Simulation summary

Within r2SCAN+rVV10, diaspore (AlO(OH)) is found to have a V/N of 7.3 Å^3/atom. Experiment gives it a volume of 7.38 Å³/atom (diffraction).
Within HSE06, Rb$_2$CeO$_3$ [C2/m, no. 12] is found to have a heat of formation of -2.34 eV/atom.
Within r2SCAN, MgBeTe$_2$ [I-42d, no. 122] is found to have a K$_0$ of 47 GPa.
Within r2SCAN, Cu2MgIn2S5 [Cm] is found to have a ρ of 4.18 g/cm3, an energy above the convex hull of competing phases of 23 meV per atom and a cohesive energy E$_c$ of 3.73 eV/atom.